Computed values

[PBE] GeZrN2 in R-3m, no. 166: enthalpy of formation = -0.52 eV per atom
[PBEsol] Pb2HfZrO6 (lead hafnium zirconium oxide) in Fm-3m, no. 225: enthalpy of formation = -2.58 eV per atom
[PBEsol] Co3Al4 intermetallic in Cm, no. 8: enthalpy of formation = -0.36 eV per atom
[PBE] FeAsO4 (ferric arsenate) in Cmcm, no. 63: enthalpy of formation = -1.15 eV per atom [measured: FeAsO4 (P21/c): formation enthalpy -899 kJ/mol (298.15 K, calorimetry)]
[PBE] Fe2SSe in P4mm, no. 99 (remark: doubtful: it includes the strain energy of another functional's geometry): enthalpy of formation = -0.37 eV per atom
[PBEsol] YAuAl in F-43m: enthalpy of formation = -0.63 eV per atom
[PET-OMAD-S+D3(BJ) (machine-learned potential)] K3P (potassium phosphide) in P6_3/mmc, no. 194: enthalpy of formation = -0.29 eV per atom
[vdW-DF-cx] LaYAl2O6 (lanthanum yttrium aluminum oxide) in R32, no. 155: enthalpy of formation = -3.66 eV per atom
[PBE] Pb2NbSnO6 in P4/mmm (remark: doubtful: it includes the strain energy of another functional's geometry): enthalpy of formation = -1.58 eV per atom
[r²SCAN] HfNb2N3 (hafnium niobium nitride) in I4/mmm, no. 139: enthalpy of formation = -1.48 eV per atom
[PET-OMat-S (machine-learned potential)] CoPt2Ni9 intermetallic in P4/mmm, no. 123: enthalpy of formation = -0.04 eV per atom
[PBEsol+D3(BJ)] Ga2NAs in R3m (remark: doubtful: it includes the strain energy of another functional's geometry): enthalpy of formation = -0.11 eV per atom
[r²SCAN] Pt3Zn3Sn2 intermetallic in P-6m2, no. 187 (remark: doubtful: it includes the strain energy of another functional's geometry): enthalpy of formation = -0.26 eV per atom
[PBE] Ag3CuIn8 intermetallic in C222, no. 21: enthalpy of formation = -0.03 eV per atom
[PBE] PdCoSi2 (palladium cobalt silicide) in Pmc2_1, no. 26: enthalpy of formation = -0.55 eV per atom
[MACE-MPA-0 (machine-learned potential)] ReW3S6Se2 in P3m1, no. 156 (remark: doubtful: it includes the strain energy of another functional's geometry): enthalpy of formation = -0.59 eV per atom